[DFT-PBEsol] Ni2Cu4Al (R3m): lattice constant a = 2.561 Å, lattice constant c = 42.35 Å, density = 8.256 g/cm³, mean distance to the nearest neighbour = 2.482 Å
[MACE-MPA-0 (machine-learned potential)] MnCuZn6 (Fm-3m) (remark: not the ground state): longitudinal speed of sound in a polycrystal = 4.249 km/s, transverse speed of sound in a polycrystal = 2.181 km/s, elastic Debye temperature = 302.4 K
[DFT-r2SCAN] stannite Cu₂ZnSiTe₄, under uniaxial strain of -3% in the [110] direction: theoretical band gap = 0.3 eV [measured: unstrained Cu2ZnSiTe4 (tetragonal, I-42m): band gap 1.47 eV]
[DFT-PBEsol] LaRhSiP (#129): bulk modulus = 110 GPa
[DFT (LDA)] austenite (iron): net magnetic moment = 0.0 μB per atom [measured: Fe (fcc, Fm-3m): saturation moment per atom 2.5 μB (film, metastable fcc, epitaxial, high-spin, lattice constant 3.65 A)]
[SevenNet-l3i5 (machine-learned potential)] LaRu2FeO6 (R3), +1.2% biaxial strain in the (0001) plane: energy relative to the unstrained cell = 2.375 meV/atom, mean in-plane stress, positive in tension = 2.772 GPa
[WC] Pb₄SnSe₂Te₃ (#44), biaxially strained by +3% in the (010) plane: theoretical band gap = 0.5 eV
[DFT-PBEsol] gallium vanadate (#12), lattice fixed to that of GaNbO₄ (remark: doubtful): mean electron effective mass = 2.37 electron masses
[MACE-MPA-0 (machine-learned potential)] Pd2NiSi4 (C2/m), -0.8% uniaxial strain along [100]: energy relative to the unstrained cell = 0.211 meV/atom, uniaxial stress, positive in tension = -0.562 GPa
[rev-vdW-DF2] La₂GeCl₂ (#166), biaxially strained by +2.4% in the (0001) plane: energy relative to the unstrained cell = 8.662 meV/atom, mean in-plane stress, positive in tension = 1.945 GPa
[DFT-HSE06] Ba₂CoPtN (#123), under 4 GPa: net magnetic moment = 0.0 μB per atom
[DFT-HSE06] AuHg₂AlSe₄ (#121) (remark: doubtful: it includes the strain energy of another functional's geometry): formation energy = -0.5 eV per atom
[SevenNet-l3i5 (machine-learned potential)] CaPdAgSn₂ (#22), F222-ordered: formation energy = -0.5 eV per atom
[r2SCAN+D3(BJ)] titanium trisulfide (#11): volume = 18 Å³ per atom [measured: volume 18.12 Å³/atom (293 K, diffraction)]
[CHGNet 0.3.0 (machine-learned potential)] zirconium monogermanide (#62), biaxially strained by -1.5% in the (001) plane: volume = 19 Å³ per atom
[BEEF-vdW] Ba₂AgTl₄Al₃ (#115): formation energy = -0.1 eV per atom